Calculated properties

[PBE+D3] alpha-cristobalite silicon(IV) oxide(100) surface (P41212), 7.6 Å thick: calculated smallest direct gap = 5.457 eV [measured: bulk SiO2 (P42/mnm): optical gap 8.75 eV (single crystal, 290 K, optical absorption threshold)]
[PBEsol] In6As5Sb(010) surface (Cm), 13.1 Å thick: γ_surf = 0.56 J/m^2
[PBEsol] gallium(III) antimonide, (10-10) thin film, about 11 Å thick, with phosphorus in place of the outermost antimony: IP = 4.91 eV
[vdW-DF-cx] PdAu3, (111) film, about 9 Å thick: electron work function = 5.45 eV
[PBEsol] YRu2P2(100) surface (I4/mmm), 6.0 Å thick: average nearest-neighbour interatomic distance = 2.423 angstrom, slab thickness between the outermost nuclei = 4.137 angstrom, minimum nearest-neighbour distance = 2.254 angstrom
[PBE] Ba2NbSnO6 (P4/mmm), neutral missing Ba atom (VBa), 30-atom simulation cell, with respect to the elemental phases: E_form = 3.96 eV
[PBE] ordered Ge0.5Sn0.5O2 (Pmn21), neutral Sn-on-Ge antisite defect (SnGe), 24-atom simulation cell, with respect to the elemental phases (remark: doubtful: it includes the strain energy of another functional's geometry): E_form = 0.21 eV
[rVV10] PbZnO2 (P4mm) (remark: doubtful): hole conductivity effective mass (directional harmonic mean) = 0.873 mₑ
[PBEsol] Ta2Ga3Ag3 (P-4m2) (remark: doubtful: it includes the strain energy of another functional's geometry): energy relative to the composition-weighted average of TaGa3 and TaAg3 in their I4/mmm forms = 137.7 meV/atom
[PET-MAD-S 1.6 (machine-learned potential)] IrMoO5 (Amm2): shear modulus (VRH average) = 83.10 GPa, Young's modulus (Voigt–Reuss–Hill average) = 219.7 GPa, Poisson's ratio from the Hill-averaged bulk and shear moduli = 0.322, v_L (polycrystal) = 6.842 km/s, polycrystalline shear wave velocity = 3.507 km/s, θ_D from elastic constants = 498.4 K
[LDA] Pt3SSe5 (R3), Bi substituting for Se (site 2 of 3), 20% Bi: electronic density of states near the Fermi level (within about 0.4 eV) = 0.300 states/eV per atom
[PET-OMAD-S (machine-learned potential)] In2NAs (R3m): heat of formation = 0.12 eV/atom